Crystal	Space group	Case	Theory	Result	measured
rhombohedral Mg2Zn2GaAsSe4	R3m, no. 160	-	r²SCAN	net magnetic moment μ 0.00 μ_B/atom	-
trigonal SnS2 (tin(IV) sulfide)	P-3m1, no. 164	-	HSE	calculated direct band gap 2.78 eV; calculated band gap including spin-orbit coupling 2.50 eV; D_calc 3.81 g/cm³; energy above the lowest-energy combination of other phases -75 meV atom⁻¹	smallest direct gap = 2.88 eV (optical measurement), band gap = 2.14 eV (300 K, optical absorption), density = 4.5 g/cm³ (288 to 298 K)
TlRh5S8	P-1	-	r²SCAN	net magnetic moment μ 0.00 μ_B/atom	-
cubic Fe3Zn	Pm-3m, no. 221	-	revTPSS	highest magnetic moment on any atom 2.46 μ_B; saturation magnetization 1.82 T; magnitude of the spin polarisation of the Fermi-level density of states 3 %; energy change from FM to the most stable non-FM ordering 80 meV per magnetic atom	-
CsAsP2O7	C2	-	HSE	calculated energy band gap 6.31 eV	-
monoclinic Li5V3O8	C2/m, no. 12	-	r2SCAN+U	ΔEf -2.46 eV/atom	-
hexagonal HfIrSn(10-12)	P-62c, no. 190	-	r²SCAN	specific surface energy 1.57 J/m2	-
rhombohedral Bi2CdTe4	R-3m, no. 166	temperature: 600, bands: hse06, doping: 19	Boltzmann transport at a constant relaxation time (r2SCAN's bands fitted to HSE06's, with spin-orbit coupling)	p-type Seebeck coefficient S (10¹⁹ cm⁻³, 600 K, CRTA) 222 uV/K; hole conductivity effective mass at 600 K and a carrier concentration of 10¹⁹ cm⁻³ 0.68 m_e; hole Fermi-surface complexity factor (carrier density 10¹⁹ cm⁻³, T = 600 K) 0.9; peak thermoelectric power factor (PF) for holes at 600 K with a constant relaxation time of 10 fs 55.9 μW/(cm K²); maximum p-type power factor along the best axis at 600 K (τ = 10 fs) 74.0 μW/(cm K²); ratio of the maximum p-type power factor along the best axis to the worst-axis power factor at the same carrier concentration and 600 K 1.5	-
tetragonal ZnBeTe2	I-42d, no. 122	carriers: holes	a thermal average over PBEsol's bands (fitted to HSE06's, with spin-orbit coupling)	m*h,cond (HSE06 bands) 0.421 m_e	-
orthorhombic Na2AuP	Cmcm, no. 63	temperature: 300	r²SCAN	κL,c(300 K) from DFT (r2SCAN) + phonon BTE 1.46 W/(m K)	-
tetradymite-type Sb2Te2Se	-	-	r2SCAN+rVV10	BTE-calculated LTC along the a axis at 300 K using r2SCAN 2.54 W/(m K); κL along b at 300 K (r2SCAN, phonon BTE) 2.54 W/(m K); κL,c(300 K) from DFT (r2SCAN) + phonon BTE 0.68 W/(m K); phonon MFP at 50% of cumulative κL at 300 K from the Boltzmann transport equation with r2SCAN 21.2 nm; r2SCAN-BTE orientationally averaged lattice thermal conductivity at 300 K in the isotopically pure limit 1.93 W/(m K); proportion of heat-carrying phonon scattering due to four-phonon interactions in an r2SCAN BTE calculation at 300 K 9.5 %	-
tetragonal AgHgCdInS4(102)	I-4, no. 82	-	r2SCAN+rVV10	specific surface energy 0.53 J/m2	-